Simulation summary

ScTaIn2As2 (F222) was studied in PBEsol, where its V/N equals 18.8 A^3/atom.

the Y-Co-Ga compound Y6Co2Ga (Immm) was studied in PBE, where its V/N equals 24.4 A^3/atom.

Within PBEsol, α-cadmium indium selenide is found to have a V/N of 28.3 A^3/atom.

rock-salt lead(II) telluride (-2% strain applied along the [001] axis) was studied in optB88-vdW, where its V/N equals 36.2 A^3/atom. Experiment gives unstrained PbTe (Fm-3m) a volume of 33.90 Å³/atom (diffraction).

lanthanum scandium oxide (P3m1) (under an applied pressure of 4 GPa) was studied in PBE, where its V/N equals 13.7 A^3/atom. Experiment gives LaScO3 (Pnma) at ambient pressure a volume of 13.31 Å³/atom (diffraction).

Within PBE, Bi1 In2 Sb1 (P21/m) is found to have a V/N of 31.1 A^3/atom.

Within PBE, the Ho-Co-Ga compound HoCoGa4 (Cmcm) is found to have a V/N of 17.1 A^3/atom.

Within PBE+D3(BJ), vanadium(IV) selenide (R-3m) is found to have a V/N of 19.2 A^3/atom.

Within PBE+D3(BJ), Mo3VS4Se4 (P3m1) is found to have a V/N of 18.3 A^3/atom.

Bi8Se3S (P3m1) was studied in rVV10, where its V/N equals 32.1 A^3/atom.

Within PBE, the gallium aluminum nitride Ga5AlN6 (P3m1) ((0001) in-plane biaxial strain of -1.2%) is found to have a V/N of 11.5 A^3/atom.

cubic perovskite cesium manganese trifluoride was studied in PBEsol (remark: not the ground state), where its V/N equals 16.1 A^3/atom.

Within SevenNet-0 (machine-learned potential), the thorium palladium germanide ThPd2Ge2 (I4/mmm) is found to have a V/N of 19.3 A^3/atom.

Se1 Te1 W1 (P-6m2) ((0001) in-plane biaxial strain of -1.5%) was studied in r2SCAN+D3(BJ), where its V/N equals 22.3 A^3/atom.

ordered Ge0.25Si0.75O2 (C2/m) ((001) in-plane biaxial strain of -2.4%) was studied in PBE, where its V/N equals 8.3 A^3/atom.

Within r2SCAN+D3(BJ), YSc2Ga2N5 (Imm2) (-0.8% uniaxial strain along [001]) is found to have a V/N of 11.2 A^3/atom.

Within LDA, rock-salt MnTe (Fm-3m) (remark: not the ground state) is found to have a V/N of 20.4 A^3/atom. Experiment gives it a volume of 26.73 Å³/atom (diffraction).

Within SevenNet-0 (machine-learned potential), ordered InTe0.5S0.5 (R-3m) is found to have a V/N of 27.3 A^3/atom.

cobalt diantimonide (Pa-3) was studied in PBE, where its V/N equals 20.5 A^3/atom.

the Pd-Au-Cu compound Pd3AuCu4 (Pmm2) was studied in PET-OMat-S (machine-learned potential), where its V/N equals 14.0 A^3/atom.

the calcium scandium niobium oxide CaSc2NbO6 (R32) (under an applied pressure of 6 GPa) was studied in PBE, where its V/N equals 12.1 A^3/atom.

cadmium aluminum oxide (Imma) was studied in SevenNet-l3i5 (machine-learned potential), where its V/N equals 11.0 A^3/atom.

Within PET-OMAD-S (machine-learned potential), the Ag-Cu-Sn compound Ag3Cu3Sn2 (Pm) ((001) in-plane biaxial strain of -2%) is found to have a V/N of 15.9 A^3/atom.

the sodium lanthanum tin oxide NaLaSn2O6 (Fm-3m) (under an applied pressure of 10 GPa) was studied in SevenNet-0+D3(BJ) (machine-learned potential), where its V/N equals 12.6 A^3/atom.

Within PBE, GaSc2AlB2N6 (Cm) (-1% uniaxial strain along [100]) is found to have a V/N of 10.5 A^3/atom.

elemental silver (Fm-3m) was studied in r²SCAN, where its V/N equals 17.3 A^3/atom. Experiment gives Ag (Fm-3m) a volume of 17.05 Å³/atom (293 K, diffraction).

Within PBE, the Tm-Co-Sn compound Tm3Co8Sn4 (P63mc) is found to have a V/N of 16.7 A^3/atom.

Al3 As1 Ga2 N4 (Imm2) was studied in LDA, where its V/N equals 12.5 A^3/atom.

Within LDA, ordered Cs0.5Rb0.5Cl (P-3m1) ((0001) in-plane biaxial strain of +1%) is found to have a V/N of 35.4 A^3/atom.

Within PET-OMAD-S (machine-learned potential), the tungsten molybdenum silicide W2MoSi6 (C2/m) ((001) in-plane biaxial strain of -3%) is found to have a V/N of 12.8 A^3/atom.

the barium titanium tin oxide Ba2TiSnO6 (P4/mmm) ((001) in-plane biaxial strain of -1%) was studied in rigid-ion Morse (force field), where its V/N equals 13.3 A^3/atom.

Ge3 N2 P2 (Pm) ((001) in-plane biaxial strain of -2%) was studied in PBE, where its V/N equals 16.2 A^3/atom.